Computed values

crystal	space group	functional	remark	result	expt.
hexagonal Mg4Ir2GaSi	No. 187	DFT-r2SCAN	-	minimum iridium–gallium bond distance d_min 2.44 angstrom; minimum iridium–silicon bond distance d_min 2.44 angstrom; Mg–Mg nearest-neighbor distance 2.84 angstrom	-
tetragonal Ti2TaP2	No. 127	DFT-r2SCAN	-	magnitude of CQ(Ta) 521 MHz; highest zero-field quadrupole resonance frequency of the Ta nuclei 112 MHz; phosphorus electric field gradient (Vzz) 3.55 ×10²¹ V/m²; phosphorus electric field gradient (EFG) asymmetry parameter 0.31	-
tetragonal Ti5NbSn2	No. 115	DFT-r2SCAN	-	Nb-site μ_spin magnitude (incl. SOC) 0.16 μ_B; net μ_spin (SOC) 4.51 μB per formula unit	-
Ba4AmO5	I4	DFT-HSE06	-	computed Eg^dir 0.39 eV	-
tetragonal Ti5Co4Pt	No. 123	DFT-r2SCAN	metallic, and in good metals electrons carry most of the heat	Pugh ratio (K/G) 2.52; longitudinal speed of sound 5.64 km/s; transverse wave speed cT 2.87 km/s; average sound velocity 3.22 km/s; T_Debye 399 K; minimum phonon thermal conductivity 1.1 W/m-K	-
orthorhombic NbPt	No. 51	DFT-r2SCAN	-	formation energy per atom -0.69 eV/atom	-
TiNiSb	F-43m	DFT-r2SCAN	-	Ti-site μ_spin magnitude (incl. SOC) 0.45 μ_B	-
monoclinic Pd7In5	No. 12	DFT-r2SCAN	-	CIELAB lightness L* 79; a* value 2; b* coordinate in CIELAB colour space 10; CIELAB chroma 10	-
Ti3CrB4	Pm	DFT-r2SCAN	-	occupation n_3d per Ti atom 2.8; DOS-weighted average of E − EF over occupied Ti 3d states -2.04 eV; occupation n_3d per Cr atom 5.1; DOS-weighted average of E − EF over occupied Cr 3d states -2.00 eV; occupation n_2p per B atom 2.6; DOS-weighted average of E − EF over occupied B 2p states -3.80 eV	-
Ba2Ag3Sn5	P-4m2	DFT-r2SCAN	-	average volume per atom 28.9 Å³/atom	-
CuMnCrO4	Imma	r²SCAN+U	-	average volume per atom 10.3 Å³/atom	-
monoclinic ordered Hg0.5Zn0.5Se	No. 8	DFT-HSE06	-	computed Eg^dir 0.90 eV; computed fundamental gap including spin–orbit effects 0.81 eV; computed minimum vertical band gap in the presence of SOC 0.81 eV	-
monoclinic HfTi4Nb	No. 11	DFT-r2SCAN	-	computed bandgap 0.00 eV	-
tetragonal FeNbN	No. 129	DFT-r2SCAN	-	bulk resistivity times mean free path along the axis where the product is largest 41.4 ×10⁻¹⁶ Ω m²; degree of spin polarization of the current -45 %	-
monoclinic Sr5FeTi4O15	No. 12	DFT-HSE06	-	computed bandgap 1.77 eV	-
tetragonal UNiAs2	No. 129	DFT-r2SCAN	-	bulk resistivity times mean free path along the axis where the product is largest 58.0 ×10⁻¹⁶ Ω m²	-
orthorhombic CsReO4 (cesium perrhenate)	No. 62	DFT-HSE06	-	computed Eg^dir 6.06 eV; computed fundamental gap including spin–orbit effects 6.01 eV; computed minimum vertical band gap in the presence of SOC 6.04 eV	-
tetragonal BaAu6Sb2	No. 123	DFT-r2SCAN	-	g(EF) 0.25 per eV per atom	-
rhombohedral KTlO2	No. 166	DFT-HSE06	-	computed bandgap 2.08 eV	-
orthorhombic Sc4RhGe8	No. 25	DFT-r2SCAN	-	occupation n_3d per Sc atom 1.9; DOS-weighted average of E − EF over occupied Sc 3d states -2.01 eV; occupation n_4d per Rh atom 8.4; DOS-weighted average of E − EF over occupied Rh 4d states -3.16 eV; occupation n_4s per Ge atom 1.4; DOS-weighted average of E − EF over occupied Ge 4s states -8.59 eV	-
CaPt2InSn	P4/nmm	DFT-r2SCAN	-	DOS at the Fermi level (SOC included) 0.51 per eV per atom	-
hexagonal Sn (tin)	No. 194	DFT-r2SCAN	-	average volume per atom 27.1 Å³/atom	Sn (I41/amd): volume 27.05 Å³/atom (diffraction)
monoclinic Pm2TbYN4	No. 10	DFT-r2SCAN	-	hole effective mass along the b axis 0.49 mₑ; hole effective mass at 17° from the normal to the bc plane 0.50 mₑ; effective hole mass along a direction tilted 17° from the c axis 0.52 mₑ	-
orthorhombic Na4PbCl6	No. 63	DFT-r2SCAN	-	electron effective mass along a 0.83 mₑ; electron effective mass along c 3.9 mₑ; electron effective mass along b 6.6 mₑ	-